Simulation summary

Within DFT-PBEsol, a thin (10-10)-oriented layer of AuSn (roughly 8 Å in thickness, outermost Sn sites occupied by Pd) is found to have a density of states within about 0.2 eV of the Fermi level of 0.419 states/eV per atom.
A (0 1 0)-oriented surface of Pb3Se2Te [P2_1/m, monoclinic] (4.4 Å slab) was studied in DFT-HSE06, where its ionization potential equals 5.16 eV.
Within MACE-MPA-0 (machine-learned potential), KNa2AuO [P4/mmm] is found to have a bulk modulus of 32 GPa.
V(Ti)× in TiSnSe4 [P-3m1, trigonal] (24 atoms per supercell, pure elements as reference) was studied in rev-vdW-DF2 (remark: doubtful: it includes the strain energy of another functional's geometry), where its formation energy equals 4.91 eV.
Within rev-vdW-DF2, a neutral H interstitial in RuFeCl6 [P-31m] (24-atom cell, from the pure elements) is found to have a formation energy of 0.03 eV.
ordered CoP0.5As0.5 [Pmn2_1, orthorhombic] was studied in DFT-PBE (remark: doubtful: it includes the strain energy of another functional's geometry), where its formation energy equals -0.37 eV/atom.
Within rev-vdW-DF2, Ge(As) in Nb6AlAs [Pm-3, cubic] (1 out of 4) (remark: doubtful: it includes the strain energy of another functional's geometry) is found to have a substitution energy of 0.49 eV.
Within DFT-PBE, a (1 0 0)-oriented surface of TiO2(B) (17.6 Å slab) is found to have a calculated band gap of 2.74 eV. As measured, TiO2 (TiO2 (B), C2/m) has a band gap of 3.0 eV (n-type).
A (1 0 0)-oriented surface of Si3CGe2 [I-4m2, tetragonal] (7.2 Å slab) was studied in DFT (LDA), where its work function equals 4.74 eV.
Within PW91, V(B)× (site 1 of 3) in AlB5N6 [R3, rhombohedral] (simulation box of 48 atoms) is found to have a net spin moment of the cell of 1.004 μB and a largest spin moment on one atom of 0.136 μB.
Within DFT-r2SCAN, AuIn2 [Fm-3m] is found to have a volume of 23.6 Å³/atom. In experiments on AuIn2 (Fm-3m), the volume is 22.91 Å³/atom (diffraction).
Within DFT (LDA), Mo3ReS5TeSe2 [Pm, monoclinic] is found to have a density of states within about 0.4 eV of the Fermi level of 0.281 states/eV per atom.
A (1 0 0)-oriented surface of ordered PtGe0.5Si0.5 [Pmn2_1, orthorhombic] (3.7 Å slab) was studied in DFT-PBE, where its work function equals 4.83 eV.
Within DFT-PBEsol, Pd4Ni2Sn3 [Amm2, orthorhombic] is found to have a formation energy of -0.40 eV/atom.
Within PET-OMat-S (machine-learned potential), Li8Au4Ga2AsP [Pm, monoclinic] is found to have a formation energy of -0.54 eV/atom.
Within DFT-PBE, a (1 0 0)-oriented surface of Ga3P2As [I-4m2, tetragonal] (3.9 Å slab) is found to have an electron affinity of 3.54 eV.